Simulation summary

- tetragonal Zn2SnSiP4 in I-4: LDA elastic constant C13 67.21 GPa, elastic constant C33 131.2 GPa, elastic constant C44 63.29 GPa, Poisson's ratio (Hill average) 0.268, longitudinal speed of sound in a polycrystal 6.083 km/s, transverse speed of sound in a polycrystal 3.423 km/s
- rhombohedral Sn3PtS7Te in R3m: GGA-PBEsol elastic constant C13 24.91 GPa, elastic constant C33 104.2 GPa, elastic constant C44 27.00 GPa, Poisson's ratio (Hill average) 0.249, longitudinal speed of sound in a polycrystal 3.770 km/s, transverse speed of sound in a polycrystal 2.179 km/s
- tetragonal USbTe in I4/mmm: GGA-PBEsol elastic constant C13 40.87 GPa, elastic constant C33 112.2 GPa, elastic constant C44 35.65 GPa, largest spin moment on one atom 2.240 μB, Poisson's ratio (Hill average) 0.276, longitudinal speed of sound in a polycrystal 3.521 km/s [lab value: USbTe (tetragonal P4/nmm): ordered moment = 1.93 μB (single crystal, for U, magnetization)]
- Ta4RuFe3 in P4/mmm: r²SCAN elastic constant C13 171.8 GPa, elastic constant C33 335.0 GPa, elastic constant C44 81.51 GPa, largest spin moment on one atom 1.853 μB, Poisson's ratio (Hill average) 0.341, longitudinal speed of sound in a polycrystal 4.890 km/s